formula & space group & method & volume [Å³ per atom] & measured \\
\hline
Mg4TeSe2S & I-42m & DFT-r2SCAN & 27.0 & - \\
Ca3In2As4 & Pnnm & r2SCAN+rVV10 & 25.4 & - \\
HfNb3C4 & Cmmm & DFT-r2SCAN & 11.5 & - \\
Ag2Se & Pnma & r2SCAN+rVV10 & 19.9 & Ag2Se (P212121): volume 19.80 Å³/atom (diffraction) \\